Calculated properties

Measurements on NaBaP3O9 (P212121) find a volume of 14.02 Å³/atom (diffraction). We ran BLYP on NaBaP3O9 (space group #19) and found that its V/N is 15 A^3/atom. Experiment gives Ba3P3O10Cl (Pca21) a volume of 16.64 Å³/atom (293 K, diffraction). We ran MS2 on Ba3P3O10Cl (space group Pca21) and found that its V/N is 17 A^3/atom. In experiments on FeBr2 (P-3m1), the volume is 25.63 Å³/atom (293 K, diffraction). We ran PET-OMATPES (a learned potential that was trained on r2SCAN), at its own relaxed structure and not DFT's on iron(II) bromide (space group #164) and found that its V/N is 26 A^3/atom. When RbAuCl4 (C2/c) is measured, the volume is 29.33 Å³/atom (diffraction). We ran HSEsol on rubidium tetrachloroaurate (space group #15) and found that its V/N is 29 A^3/atom. We ran vdW-DF-cx on calcium tetraborate (space group #14) and found that its V/N is 10 A^3/atom. We ran PBEsol on Sr2Si5N8 (space group #31) and found that its V/N is 12 A^3/atom. We ran LDA on Hg3AsS4Cl (space group P63mc) and found that its V/N is 23 A^3/atom. Measurements on K3SmGa3B12S12I (P6322) find a volume of 21.05 Å³/atom (293 K, diffraction). When K3SmGa3B12S12I (space group #182) is calculated with PBE, the V/N is 22 A^3/atom. Measurements on BaFe2Se3 (Pnma) find a volume of 25.21 Å³/atom (300 K, diffraction). When BaFe2Se3 (space group Pnma) is calculated with r2SCAN+D3, the V/N is 25 A^3/atom. In the lab, HoB2 (P6/mmm) shows a volume of 11.85 Å³/atom (diffraction). We ran rVV10 on AlB2-type holmium diboride and found that its V/N is 12 A^3/atom. Experimentally, LiNbO3 (R3c) has a volume of 10.55 Å³/atom (diffraction). We ran r2SCAN+D3 on ferroelectric lithium niobate and found that its V/N is 10 A^3/atom. Measurements on CuMnO2 (C2/m) find a volume of 11.38 Å³/atom (diffraction). When CuMnO2 (space group #12) is calculated with r2SCAN+D3, the V/N is 11 A^3/atom.